Simulation summary

| formula | space group | case | functional | volume [Å³/atom] | experimental value |
|---|---|---|---|---|---|
| LuRhO3 | R-3 | no spin | DFT-r2SCAN | 12.1 | - |
| CaH2Pd | P4/mmm, No. 123 | - | DFT-r2SCAN | 12.0 | - |
| CoGa2Mn | P-3m1, No. 164 | - | DFT-r2SCAN | 14.1 | CoGa2Mn (Fm-3m): volume = 12.47 Å³/atom (diffraction) |
| Pb2SbTe4Tl | Cmmm, No. 65 | - | DFT-r2SCAN | 34.5 | - |
| KPSn | P6_3mc, No. 186 | - | DFT-PBE | 30.4 | - |
| N3PSi | Pna2_1, No. 33 | - | r2SCAN+rVV10 | 11.2 | - |
| BeMgSe2 | I-42d, No. 122 | - | DFT-HSE06 | 21.3 | - |
| HgTe2Tl2 | I-42d, No. 122 | - | r2SCAN+rVV10 | 34.7 | - |
| CsF36Na11Th6 | R3, No. 146 | - | DFT-r2SCAN | 14.2 | - |
| CoIrLaSi2 | I-4m2, No. 119 | - | DFT-PBE | 17.1 | - |
| Ag2BaSe2 | I4/mmm, No. 139 | - | DFT-r2SCAN | 25.1 | - |
| O2Rb2 | P6_2, No. 171 | - | DFT-r2SCAN | 29.0 | - |